formula & symmetry & system & method & remark & result & experimental value \\
\hline
Mg$_{2}$Mn$_{2}$S$_{3}$Se & C2/m & - & r2SCAN & - & net magnetic moment 0.00 μB/atom & - \\
GeMgO$_{3}$ & P4mm & - & SCAN & doubtful: it includes the strain energy of another functional's geometry & formation energy -2.09 eV/atom & GeMgO3 (phase not stated): formation enthalpy = -1208.3 kJ/mol (298 K) \\
weberite-type La$_{3}$NbO$_{7}$ & Pnma & - & PBEsol & - & theoretical smallest direct gap 2.991 eV & - \\
Cs2BaIrO4 & I-4m2 & - & vdW-DF-C09 & not the ground state & largest spin moment on one atom 1.515 μB & - \\
HLuOSe & P2$_{1}$/m & - & PBEsol & - & lowest optical phonon at the zone centre (negative if imaginary) 69.64 cm⁻¹; mean electronic relative permittivity 5.846; long-wavelength refractive index (mean over directions) 2.418 & - \\
alpha-V2O5 & Pmmn & - & HSE06+D3(BJ) & - & theoretical band gap 3.55 eV & band gap = 2.34 eV \\
Ag$_{8}$Bi$_{2}$Sb & C2/m & in the unit cell of Ag$_{8}$Sn$_{2}$Sb & vdW-DF-C09 & - & density of states within about 0.4 eV of the Fermi level 0.288 states/eV per atom & - \\
MnO$_{8}$Rh$_{2}$W & Cmmm & biaxial ε$_{∥}$ = -1.2%, (100) plane & r2SCAN & - & density of states within about 0.4 eV of the Fermi level 0.337 states/eV per atom; spin polarisation near the Fermi level 30.43 %; largest spin moment on one atom 3.052 μB; energy relative to the unstrained cell 5.519 meV/atom; mean in-plane stress, positive in tension -7.037 GPa & - \\
MnPd & P4/mmm & - & r2SCAN+rVV10 & - & net magnetic moment 0.00 μB/atom & - \\
C5H8Se3 & C2/c & - & HSE06+D3 & - & theoretical smallest direct gap 2.733 eV; hole mass (harmonic mean over directions) 2.310 m_e & - \\
4H-GaSe & - & +1.2% uniaxial strain parallel to [1-100] & HSE06+D3 & - & theoretical smallest direct gap 1.802 eV; energy relative to the unstrained cell 0.272 meV/atom; uniaxial stress, positive in tension 0.928 GPa & GaSe (P63mc): band gap = 3.0 eV (film, 2 layers, 77 K, scanning tunnelling spectroscopy) \\
Mo$_{2}$NbSi$_{2}$Zr & Pmn2$_{1}$ & - & vdW-DF-cx & doubtful: it includes the strain energy of another functional's geometry & formation energy -0.63 eV/atom & - \\
HgSeSnTe & P6$_{3}$mc & 1.5 GPa & LDA & - & volume 29.1 Å³/atom & - \\
CdCo & P6/mmm & moments aligned in the same direction & r2SCAN & - & net magnetic moment 0.69 μB/atom & - \\
NbZr3Se5Te3 & P3m1 & - & BEEF-vdW & - & density of states within about 0.4 eV of the Fermi level 0.526 states/eV per atom & - \\
HgLaSSb & R-3m & - & MACE-MPA-0 (machine-learned potential) & without LO-TO splitting & highest zone-center phonon frequency 215 cm-1 & - \\
Ca$_{3}$Ni$_{4}$Sr & P3m1 & - & PBEsol & - & net magnetic moment 0.01 μB/atom & - \\
CoMo$_{5}$Ti$_{2}$ & Pmmm & +1% uniaxial strain parallel to [100] & PBEsol & - & net magnetic moment 0.10 μB/atom & - \\
K$_{4}$S$_{4}$Th & C2/m & - & LDA & - & theoretical smallest direct gap 2.036 eV & - \\
O$_{3}$Sc$_{2}$ & C2/m & - & HSE06+BSE & - & binding energy of the lowest direct exciton 0.576 eV; energy of the lowest bright exciton 5.120 eV; refractive index at 589 nm with excitons 2.136 & O3Sc2 (Ia-3): refractive index = 1.9943 (single crystal, at 589.3 nm, small-prism refractometry) \\
Fe$_{3}$Rh & Fm-3m & - & SevenNet-l3i5 (machine-learned potential) & - & longitudinal speed of sound in a polycrystal 4.960 km/s; transverse speed of sound in a polycrystal 1.493 km/s; elastic Debye temperature 216.5 K & - \\
AgTlVF6 & F-43m & - & HSE06 & - & largest spin moment on one atom 1.046 μB & - \\
In$_{7}$Pt$_{4}$Rh$_{2}$Sn & Pm & -1.6% uniaxial strain parallel to [100] & r2SCAN & - & longest distance from Rh to its first shell of neighbours 2.792 Å; mean transverse strain 0.719 % & - \\
AlCo$_{4}$W & F-43m & - & HSE06 & - & theoretical band gap 0.00 eV & - \\
BaP$_{6}$Pt & C2/m & - & r2SCAN & - & bulk modulus 52 GPa & - \\
CoPdSn$_{2}$ & P-3m1 & - & vdW-DF & - & theoretical band gap 0.00 eV & - \\
TeZn & P4$_{2}$/mnm & - & PBEsol & - & onset of strong absorption (10 per μm) 2.576 eV; reflectance at 589 nm 29.52 %; refractive index at 589 nm 3.360; extinction coefficient at 589 nm 0.241; refractive index at 193 nm 1.234; extinction coefficient at 193 nm 2.363 & TeZn (zincblende, F-43m): refractive index = 2.7 (300 K) \\
scheelite-type MoO$_{4}$Sr & - & - & LDA & - & hole mass (harmonic mean over directions) 2.417 m_e & - \\
Zn3AsCl3 & Pm & - & optB88-vdW & - & theoretical smallest direct gap 1.019 eV & - \\
L12 PtNi3 & Pm-3m & - & optB86b-vdW+SOC & - & density of states within about 0.2 eV of the Fermi level 1.713 states/eV per atom; largest spin moment on one atom 0.621 μB; largest orbital moment on one atom, in size 0.096 μB & - \\
Al$_{3}$Mn$_{4}$Ti$_{2}$ & P-3m1 & - & MN15-L & doubtful & density of states within about 0.2 eV of the Fermi level 0.671 states/eV per atom; spin polarisation near the Fermi level -33.89 %; largest spin moment on one atom 3.297 μB & - \\
BaCoCu2 & R-3m & - & LDA & doubtful: it includes the strain energy of another functional's geometry & formation energy 0.25 eV/atom & - \\